ordered Cd$_{0.875}$Zn$_{0.125}$Te in #216
functional: hybrid DFT (HSE06)
calculated electronic band gap E$_{g}$ with SOC included: 1.31 eV

GaAlN2 in I-42d
functional: hybrid DFT (HSE06)
minimum direct CB1–CB2 splitting near the CBM (HSE06, up to 5 eV): 0.25 eV

Ba$_{4}$SrAs$_{4}$ in #64
functional: DFT (r2SCAN)
ρ$_{calc}$: 5.06 g/cm3
energy above the convex hull of competing phases: 1 meV per atom
cohesive energy: 3.74 eV per atom

Fe$_{8}$Ga (310) surface in #12
functional: DFT (r2SCAN)
surface energy: 2.4 J/m²

YAlGeTe in #164
functional: r²SCAN+rVV10
formation energy: -0.8 eV per atom

Cs$_{2}$K$_{2}$MgIn$_{2}$As$_{4}$ in #50
functional: hybrid DFT (HSE06)
calculated smallest direct band-gap energy E$_{g}$,dir: 1.58 eV

Ca4WO7 in P21
functional: hybrid DFT (HSE06)
formation energy: -2.8 eV per atom

PdAuO$_{2}$ in #47
functional: DFT (r2SCAN)
volume: 14 Å^3/atom

BeNi$_{7}$Se$_{15}$S in #8
functional: DFT (r2SCAN)
formation energy: -0.3 eV per atom

LiAuIn3Pb in Cmcm, interstitial H
functional: DFT (r2SCAN)
interstitial hydrogen binding energy: -0.69 eV
partial atomic volume of a single added H atom: 5.3 Å³
change in total magnetic moment of the cell on adding one H atom: 0.00 μ_B

CsRh$_{6}$Te$_{2}$ in #123
functional: a search for other structures (r²SCAN+rVV10, from learned potentials' guesses)
energy of the lowest competing structure found in a search relative to this crystal: 1 meV per atom

LiCa7Cu16O32 in P1
functional: r²SCAN+U
largest atom-resolved magnetic moment: 0.08 μ_B
J$_{s}$: 0.02 T
magnitude of the spin polarization at the Fermi level: 85 %
ferromagnetic stabilization energy relative to the lowest competing magnetic order: 4 meV per magnetic atom

Tm$_{2}$ZrS$_{5}$ in #62
functional: r²SCAN+rVV10
shear modulus μ: 52 GPa
E: 132 GPa

ordered LiBaMgAlGe$_{0.5}$Si$_{0.5}$N$_{4}$ in #81
functional: HSEsol
formation energy: -1.0 eV per atom

LaYI3Br3 in R3
functional: an estimate of Ce³⁺'s light (PBEsol ΔSCF and a learned potential's force constants)
estimated Ce³⁺ Stokes shift: 0.15 eV
estimated FWHM of each of the two Ce³⁺ emission bands at 300 K: 149 meV

ZrWMo (013) surface in #74
functional: DFT-PBEsol
WF: 4.0 eV

Sc$_{5}$Ir$_{4}$Ga (100) surface in #65
functional: DFT (r2SCAN)
WF: 3.9 eV

ZrPtSn (100) surface in #216
functional: r²SCAN+rVV10
surface energy: 2.2 J/m²

Sc8Co2Ru in C2/m
functional: r²SCAN+rVV10
shear modulus μ: 27 GPa
E: 74 GPa

Zn6As3Br2Cl in Pbam
functional: hybrid DFT (HSE06)
calculated smallest direct band-gap energy E$_{g}$,dir: 2.49 eV
calculated electronic band gap E$_{g}$ with SOC included: 2.48 eV

Y2Si3O3N4 in P-421m
functional: DFT-PBEsol
magnetization M: 0.0 μ_B/atom

Ca$_{3}$YO$_{4}$ in #221
functional: DFT (r2SCAN)
formation energy: -3.1 eV per atom

LaCeLuPN$_{5}$ in #69
functional: DFT (r2SCAN)
calculated band-gap energy: 0.8 eV

KAg$_{3}$Se$_{2}$ in #227
functional: DFT (r2SCAN)
magnetization M: 0.0 μ_B/atom